crystal; symmetry; case; experimental value; theory; remark; result
monoclinic CdSn3O4; Cm, no. 8; -; -; HSE06@PBE; -; calculated lowest direct band-gap energy E_dir 1.634 eV
Ca3GeSe4; Pmmm; -; -; MACE-MPA-0 (machine-learned potential); -; V/N 26 Å³/atom
monoclinic TiPtS4; P2/m, no. 10; -; -; PBE+D3(BJ); -; V/N 18 Å³/atom
perovskite SrFeO3; -; -; saturation moment per atom = 0.7 μB (in a saturating field, 4 K, pulsed-field magnetization along [111]); PBE+U; -; magnetic moment 0.8 μ_B/atom
orthorhombic Ca2Ir2O5; Pbam, no. 55; -; -; DFT (PBEsol); -; E_f -1.6 eV/atom
InSb; P4/mmm; started as P4/mmm; InSb (cubic, F-43m): density = 5.789 g/cm³ (single crystal, 298 K); r2SCAN meta-GGA; -; "cell length a 3.342 Å; c 4.946 Å; D_calc 7.110 g cm⁻³; mean nearest-neighbour distance 3.342 Å; d_min(In–any atom) 3.342 Å"
Sc3B5As8; Pm; -; -; r2SCAN meta-GGA; -; V/N 18 Å³/atom
CoSbS; P213; -2.4% biaxial strain in the (001) plane; unstrained CoSbS (Pmn21): volume = 17.15 Å³/atom (diffraction); PW91; -; V/N 16 Å³/atom
cubic HfAu; Pm-3m, no. 221; at the lattice parameters of HfCu; -; MACE-MPA-0 (machine-learned potential); -; "second-order elastic constant C11 265.7 GPa; second-order elastic constant C12 277.9 GPa; second-order elastic constant C44 142.7 GPa"
monoclinic ordered CoGe0.5Si0.5; P21, no. 4; -; -; DFT (PBE); -; V/N 12 Å³/atom
Si; Ia-3; +3% biaxial strain in the (001) plane; unstrained Si (diamond, Fd-3m): highest zone-centre phonon = 521 cm⁻¹ (Raman scattering); SCC-DFTB (tight binding); without LO-TO splitting; top zone-centre optical mode 451 cm-1
Hf9W4Ni; P63/mmc; -; -; DFT (PBE); -; E_f -0.2 eV/atom